First-principles data

formula & symmetry & system & theory & remark & result & experimental value \\
\hline
ScGe2 & C2/c & Hf substituting for Sc, 1 in 10 & r2SCAN meta-GGA & - & substitution energy 0.15 eV & - \\
Co-Ni compound Co2Ni3 & C2/m, No. 12 & - & r2SCAN meta-GGA & - & density of states within about 0.4 eV of the Fermi level 0.928 states/eV per atom; spin polarisation near the Fermi level -70.71 %; shear modulus (Hill average) 106.2 GPa; Young's modulus (Hill average) 274.0 GPa; largest spin moment on one atom 1.993 μB; Poisson's ratio (Hill average) 0.290 & Co0.4Ni0.6 (alloy, Fm-3m): Young's modulus 199.07 GPa (film, electrodeposited) \\
Mg2ScNbO6 & R3 & Sn substituting for Nb, 1 in 4 & DFT (PBEsol) & - & net spin moment of the cell 1 μB; largest spin moment on one atom 0.103 μB & - \\
Ca2In4O7N & P1, No. 1 & intermediate pair & SOGGA11 & - & net spin moment of the cell 2 μB; largest spin moment on one atom 0.511 μB & - \\
ordered HgSe0.5Te0.5 & P3m1, No. 156 & - & PET-OMAD-S+D3(BJ) (machine-learned potential) & - & volume 30.6 Å³ per atom & - \\
beta-BiTaO4 & - & Zn_Ta center (site 1 of 2), 1 of 4 replaced & DD-PBE0 & - & calculated widest gap near the Fermi level 1.886 eV; calculated gap between filled and empty levels 1.219 eV; net spin moment of the cell 1 μB; largest spin moment on one atom 0.175 μB & undoped BiTaO4 (P-1): band gap 3.06 eV (powder, UV-vis diffuse reflectance) \\
Nb-W-Mo compound Nb3W2Mo4 & P-3m1, No. 164 & (10-10) slab, 15.5 Å slab & HSE06 hybrid DFT & - & density of states within about 0.2 eV of the Fermi level 0.513 states/eV per atom & - \\
magnesium cadmium selenide (MgCd2Se3) & Imm2, No. 44 & (010) slab, 6.4 Å slab & HSE06+BSE & - & binding energy of the lowest direct exciton 0.791 eV; energy of the lowest bright exciton 1.984 eV & - \\
zirconium niobium carbide (ZrNb2C2) & Immm, No. 71 & (100) slab, 8.1 Å slab & r2SCAN meta-GGA & - & density of states within about 0.2 eV of the Fermi level 0.558 states/eV per atom & - \\
scandium nickel arsenide (ScNi4As2) & P42/mnm, No. 136 & - & PBEsol+DMFT & - & largest lasting moment of a d shell in the paramagnet 0.077 μB; largest instantaneous moment of a d shell 0.994 μB; mass enhancement of the quasiparticles 1.376 & - \\
K2AgAuS2 & C2/m & (010) surface, 9.5 Å film & HSE06 hybrid DFT & - & calculated band gap 2.97 eV & - \\
CaMgGe4O10 & Pmc21, No. 26 & - & r²SCAN+rVV10 & doubtful: it includes the strain energy of another functional's geometry & energy of mixing from CaGe2O5 and MgGe2O5 in the Pbam structure 8.570 meV/atom & - \\
Hf-Al-Pb compound Hf5AlPb2 & I4/mcm, No. 140 & - & optB88-vdW & - & density of states within about 0.4 eV of the Fermi level 0.838 states/eV per atom & - \\
W-Ni-Pt compound W2Ni5Pt & P-4m2, No. 115 & distant dopant pair & EAM (force field) & - & interaction energy of the pair (negative for attraction) 0.018 eV & - \\
indium gallium antimonide (InGa2Sb3) & C2221, No. 20 & - & DFT (PBEsol) & - & lattice constant a 7.847 Å; lattice constant b 9.364 Å; lattice constant c 7.882 Å; density 7.106 g/cm³; mean distance to the nearest neighbour 2.837 Å; shortest distance between two atoms 2.781 Å & - \\
bcc Fe & - & Pd_Fe center, dopant: Pd, 12.5% & MS2 & - & density of states within about 0.4 eV of the Fermi level 0.662 states/eV per atom; spin polarisation near the Fermi level -36.55 %; net spin moment of the cell 19.27 μB; largest spin moment on one atom 2.793 μB & - \\